First-principles data

According to r2SCAN meta-GGA, Al_Zn in tetragonal F2Zn (1 in 16) has a lattice parameter a of 4.709 angstrom, a lattice parameter c of 3.129 angstrom, an average of the 6 shortest interatomic distances from the doping site of 1.831 angstrom and a relative variation of the volume per atom of 0.250 %.

At the PBE+D3(BJ) level, Se2Si [Ibam, No. 72] shows a lattice parameter a of 5.856 angstrom, a b-axis lattice constant of 9.465 angstrom and a lattice parameter c of 5.838 angstrom. As measured, Se2Si (Ibam) has a = 5.998, b = 9.669, c = 5.851 Å (diffraction, on the paper's own axes).

At the r2SCAN+D3(BJ) level, ordered HfS1.5Se0.5 [P3m1, No. 156] shows a lattice parameter a of 7.326 angstrom and a lattice parameter c of 11.92 angstrom.

At the DFT (PBE) level, In2GaAlP4 [P-42m] shows a lattice parameter a of 5.715 angstrom and a lattice parameter c of 5.752 angstrom.

At the DFT (PBEsol) level, Cl_Te in ordered PbS0.5Te0.5 [R-3m, No. 166] (1 in 7) shows a lattice parameter a of 4.333 angstrom, a lattice parameter c of 21.52 angstrom, an average of the 6 shortest interatomic distances from the doping site of 3.199 angstrom and a relative variation of the volume per atom of -0.542 %.

According to rev-vdW-DF2, 1T-PtSe2 [P-3m1] (under +1.5% of biaxial strain in the (0001) plane) has a lattice parameter a of 3.830 angstrom and a lattice parameter c of 4.896 angstrom. In the lab, unstrained PtSe2 (Cd(OH)2 type, P-3m1) shows a = 3.728, c = 5.081 Å (293 K, X-ray powder diffraction).

At the DFT (PBEsol) level, CdMg2O3 [I4/mmm, No. 139] shows a lattice parameter a of 3.145 angstrom and a lattice parameter c of 13.21 angstrom.

According to r2SCAN meta-GGA, Zr_Nb in WC-type NNb (1 in 18) has a lattice parameter a of 2.962 angstrom, a lattice parameter c of 2.878 angstrom, an average of the 6 shortest interatomic distances from the doping site of 2.273 angstrom and a relative variation of the volume per atom of 0.656 %.